{"compound": "zincblende CuCl(110)", "space_group": "F-43m", "system": "film 5.6 angstroms in thickness", "measured": "bulk CuCl (sphalerite, F-43m): band gap = 3.4 eV (4.2 K, direct)", "method": "PBEsol", "theoretical smallest direct gap [eV]": 1.675}
{"compound": "Ge4SSeTe2", "space_group": "Pm", "system": "two-dimensional structure, layer count 2", "method": "HSE06@PBE", "theoretical smallest direct gap [eV]": 0.598}
{"compound": "SnGeSTe(11-20)", "space_group": "R3m", "system": "film 4.1 angstroms in thickness", "method": "PBE", "theoretical smallest direct gap [eV]": 1.375}
{"compound": "Ga3AlAs4", "space_group": "Cm", "system": "(010) surface, 4.1 Å film", "measured": "Ga0.75Al0.25As (alloy, F-43m): band gap = 1.81 eV (film, 300 K, direct, reflectivity)", "method": "PBE+D3(BJ)", "theoretical smallest direct gap [eV]": 1.877}
{"compound": "CaV2O6", "space_group": "C2/m", "system": "(110) surface, 10.4 Å film", "method": "r2SCAN", "theoretical smallest direct gap [eV]": 2.796}
{"compound": "cadmium zinc telluride (CdZnTe2)", "space_group": "R3m", "system": "(11-20)-oriented surface, film 6.8 angstroms in thickness", "method": "PW91", "theoretical smallest direct gap [eV]": 1.668}
{"compound": "In2SeS", "space_group": "P6_3mc", "system": "two-dimensional structure, layer count 2", "method": "HSE06@PBE", "theoretical smallest direct gap [eV]": 1.889}
{"compound": "chalcopyrite CdGeAs2(110)", "system": "film 6.4 angstroms in thickness", "measured": "bulk CdGeAs2 (I-42d): band gap = 0.57 eV", "method": "HSE06", "theoretical smallest direct gap [eV]": 1.066}
{"compound": "tungsten molybdenum oxide (WMoO6)", "space_group": "Pmc2_1", "system": "two-dimensional structure, layer count 1", "method": "rev-vdW-DF2", "theoretical smallest direct gap [eV]": 2.143}
{"compound": "rock-salt MgSe", "space_group": "Fm-3m", "system": "(110) surface, 7.8 Å film", "measured": "bulk MgSe (zinc blende, F-43m): band gap = 4.05 eV (300 K)", "method": "HSE06@PBE", "theoretical smallest direct gap [eV]": 2.177}
{"compound": "Sn2S3Se", "space_group": "Cm", "method": "HSE06@PBE", "theoretical smallest direct gap [eV]": 1.920}
{"compound": "antifluorite K2Te(111)", "system": "film 4.8 angstroms in thickness", "method": "HSE06@PBE", "theoretical smallest direct gap [eV]": 2.748}